DFT results

1. NiPd3 [P4/nmm]: PET-OMat-S (machine-learned potential) (remark: without LO-TO splitting) highest zone-center phonon 250 cm-1
2. Fe3Co4Pd [Pm], -0.75% biaxial strain in the (001) plane: EAM (force field) volume 11.7 Å³/atom
3. SrNi2Ge2 [I4/mmm]: MACE-MPA-0 (machine-learned potential) formation energy -0.51 eV/atom
4. MgSi12, sheet: LDA calculated band gap 0.00 eV
5. ordered MoTa$_{0.5}$Nb$_{0.5}$As$_{3}$ [Cm]: r2SCAN shortest distance from Nb to its first shell of neighbours 2.579 Å, longest distance from Nb to its first shell of neighbours 2.653 Å
6. Cu$_{2}$ZnSiSSe$_{3}$ [Cm]: LC-ωPBE reflectance at 589 nm 13.05 %, refractive index at 589 nm 2.131, extinction coefficient at 589 nm 0.000, refractive index at 193 nm 2.617, extinction coefficient at 193 nm 0.003
7. SrYMg$_{4}$Pt$_{2}$ [Amm2]: MACE-MPA-0 (machine-learned potential) volume 23.3 Å³/atom
8. Cd6Zn2Se5Te3 [P3m1], +2.25% shear strain between [0001] and [1-100]: PBEsol energy relative to the unstrained cell 0.563 meV/atom, shear stress 0.282 GPa
9. Ca$_{2}$RuIrO$_{6}$ [C2/m]: mBEEF volume 11.4 Å³/atom
10. Bi$_{2}$YInO$_{6}$ [Pc], biaxially strained by +2.4% in the (001) plane: r2SCAN volume 15.1 Å³/atom
11. C$_{5}$FeO$_{5}$ [C2/c], biaxially strained by +2% in the (001) plane: HISS calculated smallest direct gap 5.475 eV
12. Fe$_{2}$Co$_{3}$Ni$_{2}$ [R3m]: SevenNet-0 (machine-learned potential) (remark: without LO-TO splitting) highest zone-center phonon 306 cm-1
13. chalcopyrite silver gallium diselenide [I$\bar{4}$2d]: r2SCAN volume 24.9 Å³/atom [measured: volume = 24.26 Å³/atom (diffraction)]
14. Mo$_{3}$CAs [Cmcm], biaxially strained by +0.5% in the (001) plane: MACE-MPA-0 (machine-learned potential) energy relative to the unstrained cell 0.596 meV/atom, mean in-plane stress, positive in tension 1.310 GPa
15. Ti5In3 [Cmmm]: LDA density of states within about 0.2 eV of the Fermi level 1.200 states/eV per atom
16. ZnHfO3 [R3c]: r2SCAN volume 11.6 Å³/atom
17. PtAu$_{3}$Pd$_{3}$Al [C2/c]: PBEsol formation energy -0.32 eV/atom
18. Cs$_{3}$Cl$_{2}$Br [P$\bar{6}$m2], -0.8% uniaxial deformation along [0001]: PBEsol electron effective mass 0.39 m_e
19. Ni2Fe3Co2 [Imm2]: PBEsol formation energy 0.01 eV/atom
20. Mn3Ge [P63/mmc]: HISS density of states within about 0.2 eV of the Fermi level 0.354 states/eV per atom, spin polarisation near the Fermi level -28.78 %, largest spin moment on one atom 3.626 μB [measured: ordered moment = 2.4 μB (D0_19, for Mn, 77 K, composition Mn3.4Ge)]
21. scheelite LuNbO4 [I41/a]: PBEsol (remark: without LO-TO splitting) highest zone-center phonon 782 cm-1
22. RuPd$_{3}$Ge$_{4}$ [Pm], biaxially strained by +3% in the (001) plane: PET-MAD-S 1.6 (machine-learned potential) volume 16.2 Å³/atom
23. PuRu$_{3}$C [Pm$\bar{3}$m]: LDA magnetic moment 0.76 μB/atom
24. NaLi$_{2}$Rh$_{3}$S$_{6}$ [R$\bar{3}$]: TPSS (remark: doubtful: it includes the strain energy of another functional's geometry) formation energy -0.77 eV/atom
25. C$_{2}$Br$_{6}$Se [P2$_{1}$/m], at 3 gigapascals: r2SCAN+D3(BJ) hole mass (harmonic mean over directions) 0.620 m_e
26. Hf$_{2}$Rh$_{3}$ [I4/mmm]: vdW-DF (remark: doubtful: it includes the strain energy of another functional's geometry) formation energy -0.78 eV/atom
27. Cs2InF5 [P4/mmm], -1.5% biaxial strain in the (001) plane: r2SCAN calculated smallest direct gap 5.879 eV
28. Mg$_{6}$SnAl [P4/mmm], biaxially strained by +1.5% in the (100) plane: LDA calculated band gap 0.00 eV
29. HfSi$_{5}$N$_{8}$ [I$\bar{4}$], biaxially strained by +2% in the (001) plane: r2SCAN energy relative to the unstrained cell 7.993 meV/atom, mean in-plane stress, positive in tension 6.335 GPa
30. WPt$_{3}$ [Pm$\bar{3}$n]: r2SCAN density 20.41 g/cm³, mean distance to the nearest neighbour 2.575 Å, lattice constant a 5.002 Å, mean distance from the Pt site to its 14 nearest neighbours 2.906 Å
31. hafnium dioxide [Pa$\bar{3}$]: MS2 volume 11.2 Å³/atom [measured: HfO2 (P21/c): volume = 11.53 Å³/atom (diffraction)]
32. CAl$_{4}$Cl$_{6}$O [R3m], at 1 gigapascals: DD-r2SCANH calculated band gap 4.49 eV